DFT results

Within r²SCAN+rVV10, W3RuCN3 (P3m1) is found to have a ΔH_f of -0.1 eV/atom.

Within PET-OMAD-S+D3(BJ) (machine-learned potential), GeO2 (Pccn) is found to have a mean atomic volume of 16 Å³/atom. Experimentally, GeO2 (P42/mnm) has a volume of 9.26 Å³/atom (diffraction).

Within rev-vdW-DF2, ordered MoS1.25Se0.25Te0.5 (P3m1) is found to have a ΔH_f of -0.7 eV/atom.

Within rSCAN, Hf2SnO6 (Immm) is found to have a calculated band gap of 2.6 eV.

Within DFT (PBE), a sheet of Ta3Se4S2 is found to have a N(E) within ~0.2 eV of E_F of 0.511 states/eV per atom.

Within WC, ordered Sc0.5In0.5N (P4/mmm) is found to have a B_0 of 189 GPa.

HfWTi2O8 (Pmmm) was studied in SCAN, where its largest on-site spin moment equals 0.920 μB.

Sr2BiTaO6 (Amm2) (+1% biaxial strain in the (010) plane) was studied in DFT (PBEsol), where its d_max from Bi to its first coordination shell equals 2.370 angstrom and its lattice strain perpendicular to the (010) planes equals -0.882 %.

Within SevenNet-l3i5 (machine-learned potential), CoCuAl2 (P4/mmm) (under an applied pressure of 8 GPa) (remark: without LO-TO splitting) is found to have a maximum zone-center phonon frequency (no LO-TO splitting) of 360 cm-1.

PbSnF4 (C222_1) (starting from the C2221 structure, form 1) was studied in rev-vdW-DF2, where its mean atomic volume equals 18 Å³/atom.

Within HSE06 hybrid DFT, Cd2STe (P3m1) (+1% uniaxial strain along [11-20], other dimensions held) is found to have a calculated minimum direct band gap of 0.856 eV.

Within WC, HfV3N4 (Pm-3m) is found to have a ΔH_f of -1.5 eV/atom.

Within PBE0@PBE, Ga2PAs (P-4m2) (+0.75% shear strain between [110] and [001]) is found to have a calculated band gap of 2.3 eV. As measured, unstrained Ga2PAs (alloy, F-43m) has a band gap of 2.0 eV (300 K).

mu-Nb6Fe7 (R-3m) (+1% biaxial strain in the (0001) plane) was studied in DFT (PBE), where its calculated band gap equals 0.0 eV.

Within HSE06@PBE, Pb2SeTe (P4mm) (+1% uniaxial strain along [001]) is found to have a calculated minimum direct band gap of 0.822 eV. Experiment gives unstrained PbSe0.5Te0.5 (alloy, Fm-3m) a band gap of 0.3 eV (300 K, optical gap).

ZrW (Cmmm) (using the ZrTa cell parameters) was studied in r2SCAN meta-GGA, where its aggregate shear-wave velocity V_S equals 1.866 km/s and its elastic Debye temperature θ_D equals 229.9 K.